Calculated properties

Calculations on Ge7S2Se2Te3 in C2/m, No. 12 with DFT-HSE06 yield a calculated band gap of 0.4 eV.
Calculations on InPS4 in I222 with r2SCAN+D3(BJ) yield a volume of 25 Å³ per atom. When InPS4 (I-4) is measured, the volume is 23.87 Å³/atom (diffraction).
Calculations on H3SBr in R3m, No. 160 (-1.5% uniaxial deformation along [1-100]) with rVV10 (remark: without LO-TO splitting) yield a highest zone-center phonon frequency of 2125 cm⁻¹.
Calculations on MgSiPAs in I2_12_12_1, No. 24 with PET-MAD-S 1.6 (machine-learned potential) yield a lowest optical phonon at the zone centre (negative if imaginary) of 108.7 cm⁻¹.
Calculations on Si7C in Pmm2, No. 25 (-0.8% uniaxial deformation along [100]) with GFN1-xTB (tight binding) yield a volume of 19 Å³ per atom.
With DFT-PBEsol, we obtain for Pd3PtGe4 in Pm, No. 6 a density of states within about 0.4 eV of the Fermi level of 0.278 states/eV per atom, a shear modulus (Hill average) of 57.78 GPa, a Young's modulus (Hill average) of 153.6 GPa, a highest zone-centre vibration of the computed cell of 243.6 cm⁻¹, an energy of mixing from PtGe and PdGe in the Pnma structure of -7.655 meV/atom and a Poisson's ratio (Hill average) of 0.329.
Calculations on MgZn4S2Se3 in R3m, No. 160 with DFT-PBEsol yield a hole mass (harmonic mean over directions) of 0.322 m_e.
With vdW-DF3-opt1, we obtain for GaAl4AsSb4 in R3m, No. 160 a calculated band gap of 0.0 eV.
With DFT (LDA), we obtain for Ag2SnBr6 in R-3, No. 148 (at 4 GPa) a calculated smallest direct gap of 1.089 eV.
With PET-OMat-S (machine-learned potential), we obtain for MnCo3Ga4 in P4/mmm (+3% uniaxial strain along [001]) (remark: doubtful: it relaxed to a cell whose proportions differ from the given one's by over 8%; without LO-TO splitting) a highest zone-center phonon frequency of 243 cm⁻¹.
Calculations on TiZrGe in P4/nmm, No. 129 (same cell size and shape as TiVGe) with DFT-r2SCAN yield a mean distance to the nearest neighbour of 2.459 Å and a mean distance from the Zr site to its 8 nearest neighbours of 2.625 Å.
Calculations on MoRu2Ni in P-6m2 (at 1.5 GPa) with DFT-PBEsol yield a volume of 13 Å³ per atom.
With DFT-PBEsol, we obtain for Ta6CN5 in R32, No. 155 a lowest optical phonon at the zone centre (negative if imaginary) of 151.9 cm⁻¹, a resistivity from phonons at 300 K (in the basal plane) of 18.03 μΩ cm, a resistivity from phonons at 300 K (along c) of 50.41 μΩ cm, an electron-phonon coupling constant λ of 0.237 and an electrons' mean free path at 300 K of 7.593 nm.
With r2SCAN+D3(BJ), we obtain for Na3AgO2 in Ibam (remark: doubtful: it includes the strain energy of another functional's geometry) a formation energy of -1.2 eV per atom.
Calculations on MnPtCu2 in I4/mmm, No. 139 with DFT (LDA) yield a density of states within about 0.2 eV of the Fermi level of 0.441 states/eV per atom, a mean Fermi velocity of 5.527 10⁵ m/s, a spin polarisation near the Fermi level of -15.67 % and a largest spin moment on one atom of 3.489 μB.
Calculations on AuAs in Imma with DFT-PBEsol yield a volume of 20 Å³ per atom.
With DFT-HSE06, we obtain for Ba2HfTaO6 in P4/mmm, No. 123 (remark: doubtful: it includes the strain energy of another functional's geometry) a formation energy of -3.2 eV per atom.
Calculations on AgAl2Te3I in Cm, No. 8 with DFT (LDA) yield a calculated smallest direct gap of 1.096 eV.
Calculations on Sc2AlN3 in C2/m, No. 12 (same cell size and shape as Sc2GaN3) with evGW@r2SCAN yield a calculated smallest direct gap of 2.821 eV.
Calculations on AgAuZnSiTe4 in I-4, No. 82 with PET-OMat-S (machine-learned potential) yield a volume of 31 Å³ per atom.
Calculations on IrAsTe in Pmn2_1, No. 31 (biaxially strained by +2% in the (100) plane) with DFT (LDA) yield a volume of 21 Å³ per atom.
Calculations on CaAuAs in P-6m2, No. 187 with DFT-r2SCAN yield a lattice constant a of 4.362 Å, a lattice constant c of 4.140 Å, a density of 7.595 g/cm³, a mean distance to the nearest neighbour of 2.765 Å, a shortest distance from Au to its first shell of neighbours of 2.518 Å and a longest distance from Au to its first shell of neighbours of 2.518 Å.
Calculations on chalcostibite CuSbS2 in Pnma (-0.5% uniaxial strain along [001]) with DFT-HSE06 yield a calculated smallest direct gap of 1.595 eV. When unstrained CuSbS2 (Pnma) is measured, the smallest direct gap is 1.6 eV (300 K, optical absorption).
Calculations on ordered Ba0.5Ca0.5Y2 in P4/mmm, No. 123 with DFT-PBEsol (remark: without LO-TO splitting) yield a highest zone-center phonon frequency of 166 cm⁻¹.